DFT results

| Crystal | Symmetry | Case | Functional | Remark | Result | observed |
|---|---|---|---|---|---|---|
| cubic CdZn₃S₄ | P4̄3m, cubic | - | the Wannier-Mott model (on r2SCAN's masses and permittivity) | by the Wannier-Mott model | calculated excitonic binding energy entering the optical bandgap 0.06 eV | - |
| (010)-oriented orthorhombic Ho₃Co₄Ga₄ surface | Immm, orthorhombic | - | r2SCAN meta-GGA | perhaps lowered by a distortion | surface energy σ 1.3 J m-2 | - |
| orthorhombic ZrOsAs | Pnma, orthorhombic | - | r2SCAN meta-GGA | - | G 97 GPa; elastic modulus 254 GPa | - |
| (113)-oriented triclinic Pd₁₃Te₂ surface | P1̄, triclinic | - | r2SCAN meta-GGA | - | E_vac − EF 5.0 eV | - |
| (131)-oriented monoclinic Ca₅ZnO₆ surface | C2/m, monoclinic | - | r2SCAN meta-GGA | - | adsorption energy of NH₃ at a cation site -0.57 eV | - |
| monoclinic Ca₁₆Bi₃₁ScO₆₄ | Cm, monoclinic | - | r2SCAN+rVV10 | - | density ρ 7.22 g cm⁻³; cohesive energy (E_coh) 4.63 eV/atom | - |
| eta-Ta2N3 | Pnma | (100) surface | r2SCAN meta-GGA | - | surface energy σ 1.8 J m-2 | - |
| monoclinic Mg₆Pt₅Zn | P2/m, monoclinic | - | RPBE | - | CO adsorption energy (RPBE) -0.953 eV | - |
| triclinic HfTiO₄ (hafnium titanate) | P1̄, triclinic | (1̄11) face | r2SCAN meta-GGA | - | surface energy σ 1.1 J m-2 | - |
| cubic Co₂AlGe | Fm3̄m, cubic | - | r2SCAN meta-GGA | - | atomic volume 12 Å^3/atom | - |
| rhombohedral InGeSe | R3̄m, rhombohedral | - | HSE06 hybrid DFT | - | calculated minimum vertical gap between the valence and conduction bands 0.75 eV | - |
| Ag3SbO4 | P4122 | (110) surface | r2SCAN meta-GGA | - | surface energy σ 0.7 J m-2 | - |
| monoclinic Ge₅SeS₄ | P2₁/c, monoclinic | - | r2SCAN+rVV10 | - | K0 30 GPa | - |
| cubic Sc₃PbC | Pm3̄m, cubic | - | r2SCAN meta-GGA | - | net magnetization 0.0 μB per atom | - |
| trigonal NiRh₂F₉ | P321, trigonal | - | r2SCAN meta-GGA | - | net magnetization 0.2 μB per atom | - |
| tetragonal SrTe₂ | I4/mcm, tetragonal | - | r2SCAN+rVV10 | - | atomic volume 34 Å^3/atom | - |
| tetragonal Pr₂RuIrSi₂ | P4̄m2, tetragonal | - | r2SCAN meta-GGA | - | E_f -0.9 eV/atom | - |
| orthorhombic Rb₂Bi₃ | Fmmm, orthorhombic | - | r2SCAN+rVV10 | - | net magnetization 0.0 μB per atom | - |
| monoclinic Sr₂YRuO₆ (strontium yttrium ruthenate) | P2₁/c, monoclinic | - | HSE06 hybrid DFT | - | calculated minimum vertical gap between the valence and conduction bands 2.56 eV | - |
| cubic WGa₂₆As₂₇ | F4̄3m, cubic | - | r2SCAN meta-GGA | - | density ρ 5.42 g cm⁻³; formation energy with respect to competing phases 52 meV/atom; cohesive energy (E_coh) 3.34 eV/atom | - |
| trigonal Sc₂MoO₆ | P321, trigonal | - | r2SCAN+rVV10 | - | net magnetization 0.0 μB per atom | - |
| orthorhombic YGe₃ | Pmma, orthorhombic | - | r2SCAN meta-GGA | - | E_f -0.3 eV/atom | - |
| tetragonal Ga₄SnSb₂Te | I4̄2m, tetragonal | Al at an interstitial site | r2SCAN+rVV10 | with one Ga atom pushed out of its site, may include the filling of a band | voltage on addition of one Al atom -0.63 V | - |
| rhombohedral SrLa₂SnO₆ | R3̄, rhombohedral | - | HSE06 hybrid DFT | - | net magnetization 0.0 μB per atom | - |
| rhombohedral La₂Zn₁₇ | R3̄m, rhombohedral | - | RPBE | −2.06 eV on another face | ΔE_S (RPBE) -1.69 eV | - |
| monoclinic Ca₇Mg₂₄CrO₃₂ | C2/m, monoclinic | - | r2SCAN0 | - | atomic volume 10 Å^3/atom | - |
| rhombohedral Hg₅Te₄S | R3m, rhombohedral | - | r2SCAN meta-GGA | - | atomic volume 33 Å^3/atom | - |
| orthorhombic SrSnS₃ | Pnma, orthorhombic | - | HSE06 hybrid DFT | - | Nv*K* for holes (HSE06) 6.4; hole mass mh along the lowest-mass direction with the HSE06 hybrid functional 0.60 m_e; HSE06-calculated hole mass mh along the highest-mass direction 47.46 m_e; HSE06 minimum direct VB1–VB2 splitting near the VBM 0.00 eV; assured valence-band Fermi surface complexity factor Nv*K* from HSE06 6.4; assured DOS mass md* for holes from HSE06 3.21 m_e | - |
| trirutile magnesium ditantalate | - | no spin | r2SCAN meta-GGA | - | E_f -3.1 eV/atom | - |
| tetragonal FeIr₄ | I4/m, tetragonal | - | r2SCAN meta-GGA | - | charge-current spin polarization Pj (majority spin positive) 0.00 %; smallest principal value of the plasma frequency tensor 3.59 eV; intraband plasma frequency maximised over crystal directions 3.85 eV; resistivity–mean free path product 12.3 10⁻¹⁶ Ω m²; minimum ρλ over the transport axes 11.5 10⁻¹⁶ Ω m²; (ρλ)_max (worst axis) 12.8 10⁻¹⁶ Ω m² | - |
| (110)-oriented tetragonal NaGaTe₂ surface | I4/mcm, tetragonal | - | band alignment in G0W0 (on r2SCAN's bands) | about 1.6 eV more on a face of like energy | G₀W₀ ionisation potential (IP) 4.74 eV; electron affinity χ of the lowest-energy surface from G_0W_0 3.49 eV | - |
| monoclinic Sr₃CaRu₂O₉ | P2₁/c, monoclinic | - | r2SCAN meta-GGA | - | maximum on-site magnetic moment 1.44 Bohr magnetons; magnetization 0.00 T; lowest energy among non-FM spin configurations, referenced to FM -93 meV per magnetic atom | ordered moment 1.77 μB (for Ru, 1.5 K, neutron powder diffraction) |